Calculated properties

| crystal | space group | case | theory | remark | result | measured |
|---|---|---|---|---|---|---|
| MgTl2SiS4 | I-42m | - | DFT-PBEsol | - | atomic volume 23.1 A^3/atom | - |
| ZrTi2N3 | P4/nmm | - | DFT-r2SCAN | - | ΔHf -1.89 eV per atom | - |
| potassium gallium oxide KGaO2 | P63/mmc, No. 194 | - | DFT (LDA) | - | calculated lowest direct band-gap energy E_dir 3.652 eV | - |
| AsCd4P7 | P2, No. 3 | - | DFT-r2SCAN | - | ΔHf -0.17 eV per atom | - |
| GaO6PS | P312, No. 149 | - | DFT-PBEsol | without LO-TO splitting | highest optical phonon frequency at Γ 682 1/cm | - |
| Nb-Au-In compound NbAuIn2 | P4/mmm, No. 123 | constrained to the NbCuIn2 lattice | DFT-r2SCAN | - | phonon-limited in-plane resistivity ρab at room temperature 9.157 μΩ cm; ρph(300 K) along c 9.194 μΩ cm; dimensionless electron–phonon coupling λel-ph 0.134; mean free path of electrons at room temperature 24.93 nm | - |
| indium bismuth sulfide InBiS2 | C2/m, No. 12 | at 8 GPa | DFT-HSE06 | - | calculated band gap 0.00 eV | - |
| GaLiSSe | I212121, No. 24 | -3% biaxial strain in (010), no Poisson relaxation | SevenNet-0 (machine-learned potential) | - | strain energy 10.74 meV atom⁻¹; average in-plane normal stress (+ tensile, − compressive) -2.747 GPa | - |
| magnesium zinc selenide MgZnSe2 | R-3m, No. 166 | - | DFT (LDA) | - | modulus of rigidity (Hill average) 46.98 GPa; Young's modulus E in the Hill approximation 117.4 GPa; elastic stiffness coefficient c11 139.2 GPa; elastic stiffness coefficient c12 49.17 GPa; elastic stiffness coefficient c13 46.69 GPa | - |
| La-Ni-Sn compound La2Ni2Sn | Immm, No. 71 | constrained to the La2Pd2Sn lattice | HISS+SOC | - | density of states N(E) averaged over approximately EF ± 0.2 eV 0.231 states/eV per atom | - |
| Be2GeP3SbSi | P1, No. 1 | - | SCAN | - | average electron effective mass 0.28 mₑ | - |
| potassium cadmium chloride K3Cd2Cl7 | I4/mmm, No. 139 | - | DFT-PBEsol | - | mean electronic dielectric constant ε∞ 3.026; zero-frequency electronic refractive index (directional average) 1.740; birefringence (ne − no) -0.026 | - |
| Hf-Cu-Ga compound Hf2CuGa | Fm-3m, No. 225 | - | DFT-HSE06 | doubtful: it includes the strain energy of another functional's geometry | ΔHf -0.29 eV per atom | - |
| RhNiCuAl3 | P4mm | - | MACE-MPA-0 (machine-learned potential) | - | elastic stiffness coefficient c44 99.79 GPa; Poisson's ratio (Voigt–Reuss–Hill average) 0.310; longitudinal sound velocity vl (polycrystalline) 6.239 km s⁻¹; polycrystalline shear wave velocity 3.274 km s⁻¹; ΘD (elastic) 465.4 K | - |
| YSc3S8 | P1 | - | PBE0 | - | calculated band gap 3.10 eV | - |
| GeHf3Sn2 | P3m1, No. 156 | - | DFT-PBEsol | without LO-TO splitting | highest optical phonon frequency at Γ 222 1/cm | - |
| Mg4S3Se2Zn | R3m, No. 160 | (0001) in-plane biaxial strain of -0.5% | DFT-r2SCAN | - | static dielectric constant κ 6.9 | - |
| zinc telluride ZnTe | P42/mnm, No. 136 | - | DFT-PBEsol | - | calculated band gap 1.38 eV | ZnTe (F-43m): band gap 2.39 eV (2 K) |
| barium hafnium lead oxide Ba3Hf2PbO9 | P-3m1, No. 164 | - | DFT-PBEsol | - | elastic stiffness coefficient c33 258.7 GPa; elastic stiffness coefficient c44 94.40 GPa; Poisson's ratio (Voigt–Reuss–Hill average) 0.258; longitudinal sound velocity vl (polycrystalline) 5.668 km s⁻¹; polycrystalline shear wave velocity 3.239 km s⁻¹; ΘD (elastic) 437.0 K | - |
| Ge2S2Se4Sn | P3m1, No. 156 | - | HISS | - | calculated lowest direct band-gap energy E_dir 1.213 eV | - |
| CuInS4Si | I-4, No. 82 | (001) in-plane biaxial strain of +0.5% | DFT-PBEsol | - | atomic volume 21.2 A^3/atom | - |
| Nb-V-Ag compound NbVAg8 | Cmmm, No. 65 | - | DFT-r2SCAN | - | atomic volume 16.8 A^3/atom | - |
| OSbSe | I4/mmm, No. 139 | constrained to the SbSO lattice | DFT-r2SCAN | - | average nearest-neighbor distance 2.270 Å; d_avg (Se site to first-shell neighbours) 2.285 Å | - |
| K3AlP2 | Ibam | - | DFT-HSE06 | - | calculated band gap 1.58 eV | - |
| calcium iodide CaI2 | P-62m, No. 189 | - | MACE-MPA-0 (machine-learned potential) | - | atomic volume 36.2 A^3/atom | - |
| NaLiBe2Sb2 | P-3m1 | - | DFT-HSE06 | - | calculated lowest direct band-gap energy E_dir 2.112 eV | - |
| Ag-Ni-Sn compound AgNi4Sn | F-43m, No. 216 | - | TM | - | ΔHf -0.01 eV per atom | - |
| Ba2S4Si | P21/m, No. 11 | - | SevenNet-l3i5 (machine-learned potential) | - | bulk modulus 22 GPa | - |
| HfS3Se7Zr4 | P3m1, No. 156 | - | DFT (LDA) | doubtful: the gap is so narrow that the bands may be inverted | hole effective mass mh* harmonically averaged over directions 0.248 mₑ | - |
| MgPb4Se2Te3 | R3m, No. 160 | - | DFT-HSE06 | - | calculated band gap 1.16 eV | - |
| Ta-Ni compound TaNi2 | Fd-3m, No. 227 | - | DFT-r2SCAN | - | atomic volume 12.6 A^3/atom | TaNi2 (I4/mmm): volume 13.23 Å³/atom (diffraction) |
| CClN | Pmmn, No. 59 | at 6 GPa | PET-OMAD-S+D3(BJ) (machine-learned potential) | without LO-TO splitting | highest optical phonon frequency at Γ 2243 1/cm | CClN (Pmmn) at ambient pressure: highest zone-centre phonon 2210 cm⁻¹ (polycrystal, 78 K, Raman) |